Benchmark for K2FeCl5·H2O (Pnma)

Volume: calculated: r²SCAN+U 21.37 Å³/atom | measured: 20.62 Å³/atom (15 K, diffraction)
Density: calculated: r²SCAN+U 2.33 g/cm³ | measured: 2.37 g/cm³ (erythrosiderite, given as specific gravity); 2.372 g/cm³ (erythrosiderite); 2.364 g/cm³ (erythrosiderite, calculated from X-ray cell)
Néel temperature: calculated: r²SCAN+U 16 K | measured: 14 K (magnetic susceptibility); 14.06 K; 14.1 K (single crystal, deuterated (D2O in place of H2O))